Calculations on wurtzite magnesium oxide (space group #186) (at 1.5 GPa) with GW (G0W0 from PBE) yield a calculated smallest direct gap of 5.738 eV. Experimentally, MgO (rock salt, Fm-3m) at ambient pressure has a band gap of 7.83 eV. Calculations on monoclinic PdZnP4 (space group #7) with HSEsol yield a calculated smallest direct gap of 1.395 eV.